{"formula": "C10H12O8", "sg": "P-1", "xc": "rVV10", "remark": "doubtful: the cell isn't fully relaxed", "average volume per atom [Å3/atom]": 9.4, "measured": "volume = 9.75 Å³/atom (110 K, diffraction)"}